Ni8Zn36Ga5 (P-43m): theory against experiment

Volume. Calculations give 13.56 Å³/atom with r2SCAN. Measurements give 14.14 Å³/atom (diffraction).

Density. Calculations give 7.93 g/cm³ with r2SCAN. Measurements give 7.6 g/cm³ (cubic, X-ray diffraction).